* SScSeTl (P-6m2): optB88-vdW cell volume per atom 24.8 Å³/atom
* AlGa2P3 (I-4m2), +0.75% biaxial strain in the (001) plane: DFT (r2SCAN) computed energy gap 1.84 eV
* LaNbO4 (F-43m): r2SCAN+D3(BJ)-ATM static relative permittivity 4.8 [observed: LaNbO4 (phase not stated): static permittivity = 19.3 (ceramic, sintered at 1250 C)]
* AuIrPdTi (I-4m2), on the lattice of TiPdNiAu: DFT (r2SCAN) density of electronic states g(E) within roughly 0.2 eV on either side of the Fermi level 0.448 states/eV per atom, average Fermi velocity 4.665 10⁵ m/s, Drude ħω_p (rms average over x, y and z) 4.693 eV, unscreened plasma energy in the basal plane 4.302 eV, unscreened plasma frequency along c 5.390 eV, ρ × λ (directional average) 12.81 10⁻¹⁶ Ω m²
* AsCa4ClSe2 (I4/mmm): PET-OMAD-S (machine-learned potential) cell volume per atom 25.2 Å³/atom
* AgCuS6Sc2Sn2 (Cm), +2% uniaxial strain along [100]: DFT (PBEsol) cell volume per atom 20.7 Å³/atom
* VCr3S6 (R-3): DFT (r2SCAN) (remark: not the ground state) cell volume per atom 17.6 Å³/atom
* GeS2 (Pnnm): DFT (PBEsol) cell volume per atom 20.7 Å³/atom [observed: GeS2 (I-42d): volume = 22.88 Å³/atom (diffraction)]
* Be4Mg2S3Se3 (P3m1): vdW-DF3-opt2 cell volume per atom 18.5 Å³/atom
* BeZn4SSe4 (R3m): r2SCAN+D4+SOC enthalpy of formation -0.88 eV/atom
* Ge2S3Se (Pm), +2% biaxial strain in the (100) plane: B1WC computed energy gap 1.07 eV
* CaP4Pd2 (I4/mmm): DFT (PBEsol) cell volume per atom 18.6 Å³/atom